Sc2YLuO6 [#123] (lattice fixed to that of LaYSc2O6) was studied in PBE, where its calculated smallest direct gap equals 2.517 eV.
An atomically thin sheet of CdGeI4 was studied in PBE, where its calculated smallest direct gap equals 2.489 eV.
Within PBE, HfZrO4 [#115] (lattice fixed to that of ZrTiO4) is found to have a calculated smallest direct gap of 4.523 eV.
Measurements on RuSi0.5Ge0.5 (alloy, P213) find a band gap of 0.2 eV (electrical transport). Ru2GeSi [P21] was studied in PBEsol, where its calculated smallest direct gap equals 0.280 eV.